We ran HISS+SOC on In2AlP3 (I4/mmm) and found that its calculated band gap is 0.00 eV.
We ran DFT (r2SCAN) on Ga3AlN2As2 (Pm) (on the lattice of Ga3AlN2P2) and found that its calculated band gap is 0.00 eV.
When Ga1 O8 Sc1 Ta2 (Cm, No. 8) is calculated with hybrid DFT (HSE06), the calculated band gap is 5.41 eV.
We ran LDA (VWN) on Co2 Ru1 Ta1 (I4/mmm, No. 139) (-1.6% biaxial strain in the (001) plane) and found that its calculated band gap is 0.00 eV.
We ran DFT (r2SCAN) on thortveitite (scandium disilicate) (C2/m, No. 12) and found that its calculated band gap is 5.15 eV.
When C12H16NiO2S8 (P-1) (at 2 GPa) is calculated with OFR2, the calculated band gap is 0.53 eV.
We ran hybrid DFT (HSE06) on Be2BO3H (R-3c) (+3% biaxial strain in the (0001) plane, other dimensions held) and found that its calculated band gap is 7.52 eV.
When Bi1 Cu2 O2 Se2 Y1 (Cmm2, No. 35) (Cmm2 order) is calculated with hybrid DFT (HSE06), the calculated band gap is 2.04 eV.
When C5H5NO3S (P21/c, No. 14) is calculated with HSE06+D3(BJ), the calculated band gap is 4.33 eV.
We ran B1WC on Cs3NaTe4 (Immm) (+0.8% uniaxial strain along [001]) and found that its calculated band gap is 1.19 eV.
We ran hybrid DFT (HSE06) on In6GaN7 (R3) (+2.4% uniaxial strain along [1-100]) and found that its calculated band gap is 0.63 eV.
We ran DFT (r2SCAN) on C4 Mo1 Nb1 Si2 (P3m1, No. 156) (P3m1 order with 10% unlike pairs) and found that its calculated band gap is 0.00 eV.
When ordered In0.8Ga0.2N (I-4, No. 82) (+1.2% biaxial strain in the (001) plane) is calculated with hybrid DFT (HSE06), the calculated band gap is 0.79 eV. Experimentally, In0.8Ga0.2N (alloy, P63mc) has a band gap of 0.98 eV (film, 10 K, photoluminescence).
When Ga4SbAs3 (Pm) is calculated with hybrid DFT (HSE06), the calculated band gap is 0.51 eV. Measurements on GaAs0.75Sb0.25 (alloy, F-43m) find a band gap of 1.08 eV (film, 300 K, photoemission).
We ran hybrid DFT (HSE06) on Nb1 Ru2 Ti3 (P4/mmm, No. 123) and found that its calculated band gap is 0.00 eV.
When CeCo3B2 (P6/mmm) is calculated with DFT-PBEsol, the calculated band gap is 0.00 eV. Measurements on it find a band gap of 0 eV (a metal, no gap).
We ran hybrid DFT (HSE06) on Be1 N4 Sc2 Si1 (I-42m, No. 121) and found that its calculated band gap is 2.88 eV.
When LaMgGa (P63/mmc) is calculated with OFR2, the calculated band gap is 0.00 eV.
We ran HSEsol on C8 Hf3 Si5 (P3m1, No. 156) and found that its calculated band gap is 1.82 eV.
We ran AM05 on Ca1 Cu1 O2 (P21/m, No. 11) (at 2 GPa) and found that its calculated band gap is 0.00 eV. Experimentally, Ca1 Cu1 O2 (P4/mmm) at ambient pressure has a band gap of 1.5 eV.
We ran r2SCANh on trirutile Ta2VO6 (remark: not the ground state) and found that its calculated band gap is 1.08 eV.
We ran DD-r2SCANH on C1 S14 (R-3m, No. 166) (at 1.5 GPa) and found that its calculated band gap is 3.90 eV.
We ran DFT (r2SCAN) on F6 I1 Rb1 (R-3m, No. 166) and found that its calculated band gap is 4.34 eV.
We ran hybrid DFT (HSE06) on O8 Sb2 Sr3 (R-3m, No. 166) and found that its calculated band gap is 4.48 eV.
When GaPbBi2 (Fm-3m) (on the lattice of GaSnBi2) is calculated with HSE12s+SOC, the calculated band gap is 0.00 eV.
When Ag1 B2 Li1 S4 (I-4, No. 82) (+3.38% shear strain between [110] and [001]) is calculated with TPSSh, the calculated band gap is 2.77 eV.
We ran r2SCANh on C6H6O4 (P21) and found that its calculated band gap is 4.47 eV.
When YHI2 (P63/mmc) is calculated with rev-vdW-DF2+SOC, the calculated band gap is 2.54 eV.
We ran DFT (r2SCAN) on C5 Nb1 Si3 Ti1 (P3m1, No. 156) (+1% uniaxial strain along [0001], other dimensions held) and found that its calculated band gap is 0.00 eV.
When beta-beryllium oxide is calculated with HSE06@PBE, the calculated band gap is 9.04 eV. In the lab, BeO (P63mc) shows a band gap of 10.59 eV (ground-state structure, not zinc-blende; at Γ).
We ran SCAN+rVV10 on As2 Te1 (P-3m1, No. 164) (+1.5% uniaxial strain along [1-100], other dimensions held) and found that its calculated band gap is 0.00 eV.
We ran rSCAN on an isolated sheet of lead iodide (+0.5% biaxial strain in its plane) and found that its calculated band gap is 2.84 eV.